{"compound": "monoclinic Ti₅Al₂", "space_group": "C2/m", "system": "6 GPa", "method": "DFT (PBEsol)", "volume [Å^3/atom]": 15}
{"compound": "HfTiMoPd", "space_group": "F-43m", "method": "PET-OMat-S (machine-learned potential)", "volume [Å^3/atom]": 17}
{"compound": "orthorhombic LaCu₂Si₂", "space_group": "Fmmm", "method": "DFT-LDA", "volume [Å^3/atom]": 16}
{"compound": "Na2LiTlI4", "space_group": "Cmmm", "system": "-0.5% biaxial strain in the (010) plane", "method": "DFT (PBEsol)", "volume [Å^3/atom]": 33}
{"compound": "tetragonal osmium tetroxide", "space_group": "I-42m", "method": "PET-OMat-S+D3(BJ) (machine-learned potential)", "volume [Å^3/atom]": 17, "measured": "OsO4 (C2): volume = 16.43 Å³/atom (diffraction)"}
{"compound": "tetragonal ordered Na₂Se₀.₅S₀.₅", "space_group": "P4/mmm", "method": "DFT (PBEsol)", "volume [Å^3/atom]": 24}
{"compound": "orthorhombic BaMg₂SeS₂", "space_group": "Immm", "system": "-1.5% uniaxial strain parallel to [001]", "method": "PET-OMat-S+D3(BJ) (machine-learned potential)", "volume [Å^3/atom]": 23}
{"compound": "ZnSe", "space_group": "R3m", "system": "+1% biaxial strain in the (0001) plane", "method": "DFT (PBEsol)", "volume [Å^3/atom]": 23, "measured": "unstrained ZnSe (F-43m): volume = 22.76 Å³/atom (diffraction)"}
{"compound": "cubic TiTaNbIr", "space_group": "F-43m", "method": "SevenNet-0 (machine-learned potential)", "volume [Å^3/atom]": 17}
{"compound": "monoclinic Mg₂BN₂Br", "space_group": "C2/c", "method": "B3LYP", "volume [Å^3/atom]": 16}
{"compound": "cubic CuZn₃Te₄", "space_group": "P-43m", "method": "HSE06 hybrid DFT", "volume [Å^3/atom]": 28}
{"compound": "hexagonal BaPd₂Al", "space_group": "P6₃/mmc", "method": "SevenNet-l3i5 (machine-learned potential)", "volume [Å^3/atom]": 24}
{"compound": "orthorhombic magnesium metastannate", "space_group": "Pnma", "method": "r²SCAN0+SOC", "volume [Å^3/atom]": 11}
{"compound": "rhombohedral Al₇P₂As₃Sb₂", "space_group": "R3m", "system": "(10-10) in-plane biaxial strain of -3%", "method": "HSE06 hybrid DFT", "volume [Å^3/atom]": 23}
{"compound": "trigonal Zn₆S₅Se", "space_group": "P3m1", "method": "r2SCAN meta-GGA", "volume [Å^3/atom]": 20}
{"compound": "orthorhombic ZrNi₂Cu₃", "space_group": "Cmmm", "method": "r2SCAN meta-GGA", "volume [Å^3/atom]": 13}
{"compound": "tetragonal Sr₂Ga₃Al₄Si", "space_group": "P-4m2", "method": "DFT (PBEsol)", "volume [Å^3/atom]": 21}
{"compound": "CaMgLaWO6", "space_group": "Cm", "method": "HSE06 hybrid DFT", "volume [Å^3/atom]": 13}
{"compound": "monoclinic La₃AsPSe", "space_group": "C2/c", "method": "HSEsol+SOC", "volume [Å^3/atom]": 28}
{"compound": "tetragonal ordered CdGe₀.₅Si₀.₅As₂", "space_group": "I-4", "system": "1.5 GPa", "method": "r2SCAN meta-GGA", "volume [Å^3/atom]": 24}
{"compound": "tetragonal Mn₂FeAl", "space_group": "P4/mmm", "method": "MACE-MPA-0 (machine-learned potential)", "remark": "doubtful: it relaxed to a cell whose proportions differ from the given one's by over 8%", "volume [Å^3/atom]": 12}
{"compound": "Sr3PCl3", "space_group": "Pm-3m", "method": "PET-OMAD-S (machine-learned potential)", "volume [Å^3/atom]": 30}
{"compound": "cubic Y₃GaN", "space_group": "Pm-3m", "system": "-0.8% uniaxial strain parallel to [001]", "method": "MACE-MPA-0 (machine-learned potential)", "volume [Å^3/atom]": 21}
{"compound": "orthorhombic ordered Sn₀.₅Ge₂.₅C", "space_group": "Cmm2", "method": "HSE06 hybrid DFT", "volume [Å^3/atom]": 18}